Simulation summary

## ordered Cd0.25Hg0.75S [P3m1, no. 156]
PET-OMat-S+D3(BJ) (machine-learned potential) results
volume: 25.8 Å³ per atom

## Ta3AlC2 MAX phase
revTPSS results
density of states within about 0.4 eV of the Fermi level: 0.187 states/eV per atom

## CuMnO2 [P-1, no. 2], biaxial ε_∥ = +1.2%, (100) plane
PBEsol results
hole mass (harmonic mean over directions): 2.137 m_e
largest spin moment on one atom: 3.481 μB
energy relative to the unstrained cell: 2.066 meV/atom
mean in-plane stress, positive in tension: 2.642 GPa
experimental value: unstrained CuMnO2 (triclinic low-temperature crednerite (C-1 setting), P-1): ordered moment 3.03 μB (for Mn, 4 K, neutron powder diffraction)

## Hf3Si3N8 [Imm2]
PET-OMat-S+D3(BJ) (machine-learned potential) results
remark: without LO-TO splitting
highest zone-center phonon frequency: 884 cm⁻¹

## PbCd2SSe2 [P-3m1, no. 164]
PBE0@PBE results
computed band gap: 1.36 eV

## InGaO3 [R32, no. 155]
HSE06+D3(BJ)-ATM results
computed smallest direct gap: 3.511 eV
experimental value: InGaO3 (β-Ga2O3 type, C2/m): band gap 3.3 eV (approximate)

## Cu3Au-type NaPb3
PBEsol results
lattice constant a: 4.850 Å
density: 9.381 g/cm³
mean distance to the nearest neighbour: 3.430 Å
experimental value: a = 4.87 Å (L1_2)

## ordered MoSe0.25Te1.75 [P3m1, no. 156], biaxial ε_∥ = +1%, (0001) plane
rev-vdW-DF2 results
strain normal to the (0001) plane: -0.519 %

## CaCuP [P63/mmc, no. 194]
PBEsol results
lowest optical phonon at the zone centre (negative if imaginary): 102.6 cm⁻¹

## Mg2GeO2S2 [Cm, no. 8], (001) biaxial strain, ε_∥ = +2.4%, ε_⊥ = 0
PBEsol results
mean distance to the nearest neighbour: 2.024 Å
shortest distance from Mg to its first shell of neighbours: 2.110 Å
longest distance from Mg to its first shell of neighbours: 2.597 Å

## GeSc2Se2Te2 [I-4m2, no. 119]
PBE results
computed band gap: 0.00 eV

## ordered Nb0.5Ta0.5N [P-6m2, no. 187]
MACE-MPA-0 (machine-learned potential) results
formation energy: -1.09 eV per atom

## MgCdPb2O4 [Pm], +1.8% shear strain between [001] and [010]
HSE06@PBE results
computed smallest direct gap: 3.114 eV

## K3MoF6 [Fm-3m], at 5 GPa
LDA results
largest spin moment on one atom: 2.290 μB

## rock-salt scandium nitride
r²SCAN+rVV10 results
volume: 11.4 Å³ per atom
experimental value: volume 11.46 Å³/atom (diffraction)

## ZrWSi [P-62m, no. 189]
PBE results
computed band gap: 0.00 eV